* Sn₂SrAs₂ in R-3m, under biaxial strain of -0.8% in the (0001) plane: GGA-PBEsol lattice constant a 4.186 Å, lattice constant c 26.59 Å, density 5.864 g/cm³, mean distance to the nearest neighbour 2.842 Å, shortest distance from Sn to its first shell of neighbours 2.775 Å, longest distance from Sn to its first shell of neighbours 2.775 Å; vs measured: unstrained Sn2SrAs2 (R-3m): a = 4.201, c = 26.715 Å (295 K, powder X-ray diffraction)
* TaMo5 in Cmmm: GGA-PBE lattice constant a 4.509 Å, lattice constant b 13.50 Å, lattice constant c 3.186 Å, density 11.32 g/cm³, mean distance to the nearest neighbour 2.735 Å, shortest distance from Mo to its first shell of neighbours 2.723 Å
* Al₅CuMo₂ in P4/mmm: GGA-PBEsol density of states within about 0.2 eV of the Fermi level 0.136 states/eV per atom
* Ni2AuSn in Fm-3m: MACE-MPA-0 (machine-learned potential) bulk modulus 157 GPa
* Au₂BaPAs in I4mm: SevenNet-0 (machine-learned potential) energy of formation -0.6 eV/atom
* Tl₄ClBr₃ in Cmmm: GGA-PBE (remark: doubtful) mean electron mass 0.22 m_e
* Al₃InN₄ in Cm, [010] axis strained uniaxially by -3%: PET-MAD-S 1.6 (machine-learned potential) energy relative to the unstrained cell 9.617 meV/atom, uniaxial stress, positive in tension -9.070 GPa
* In₂Sc₂YN₅ in Immm: rev-vdW-DF2 (remark: doubtful: it includes the strain energy of another functional's geometry) energy of formation -1.2 eV/atom